We ran PBE+U on lithium iron(III) diphosphate (#4) and found that its largest on-site spin moment is 4.370 Bohr magnetons. Experimentally, LiFeP2O7 (P21) has an ordered moment of 4.6 μB (for Fe, at 1.5 K).
When HCrO2 (#87) is calculated with DFT (r2SCAN), the enthalpy of formation is -1.84 eV atom⁻¹. In experiments on Cr2O3(H2O) (phase not stated), the formation enthalpy is -360 kcal/mol (298 K).
When Au2Pb (Fd-3m) is calculated with PET-OMat-S (machine-learned potential), the Hill shear modulus is 7.22 GPa, the Young's modulus (Voigt–Reuss–Hill average) is 21.08 GPa, the C11 is 89.72 GPa, the C12 is 83.10 GPa and the C44 is 12.09 GPa.
When InGaAl2O6 (#146) ([1-100] axis strained uniaxially by +1.5%) is calculated with HSE06@PBE, the calculated Eg is 4.55 eV.
We ran DFT-PBE on Rb3CsCl3I (#221) ([110] axis strained uniaxially by +2%) and found that its calculated density is 2.942 g/cm3, its mean nearest-neighbour distance is 3.514 Å, its shortest center-to-vertex distance in the Cl coordination polyhedron is 3.514 Å, its longest Cl–neighbour distance in the first coordination sphere is 3.536 Å and its average strain perpendicular to the loading direction is -0.641 %.
We ran DFT (r2SCAN) on Mg3Pb5S7Se (#160) (-0.8% biaxial strain parallel to (0001)) and found that its V/N is 23.3 A^3/atom.
When MnTi2O4 (Fd-3m) is calculated with PBE+U, the largest on-site spin moment is 4.500 Bohr magnetons.
When CsCl-type TmCd (Pm-3m) is calculated with DFT (r2SCAN), the V/N is 25.9 A^3/atom. In experiments on it, the volume is 24.21 Å³/atom (diffraction).
We ran MACE-MPA-0 (machine-learned potential) on Nb8Al2C3N3 (P-3m1) (+0.75% uniaxial strain along [0001]) and found that its V/N is 12.9 A^3/atom.
When ordered Sn0.375Si0.125Ge0.5 (#156) ([0001] axis strained uniaxially by +1%) is calculated with DFT-PBE, the V/N is 28.0 A^3/atom.
When ZrO2 (P42/nmc) is calculated with r2SCAN+SOC, the V/N is 11.3 A^3/atom. Experiment gives ZrO2 (P42/nmc) a volume of 11.16 Å³/atom (diffraction).
We ran DFT-PBEsol on HgPbSe2 (#156) and found that its enthalpy of formation is -0.23 eV atom⁻¹.
When HfSSe (P-3m1) (at 4 GPa) is calculated with rev-vdW-DF2, the lowest ω_opt(Γ) (< 0 if imaginary) is 30.47 cm⁻¹.
We ran PBE+U on K2NiC2O6 (#43) and found that its magnetization M is 0.18 μB/atom.
We ran PET-OMAD-S (machine-learned potential) on niobium monoarsenide (#109) and found that its C44 is 76.71 GPa.
We ran PW91 on R8 elemental silicon (remark: doubtful) and found that its ΘD (elastic) is 614.6 K. As measured, Si (diamond, Fd-3m) has a Debye temperature of 650 K (0 K).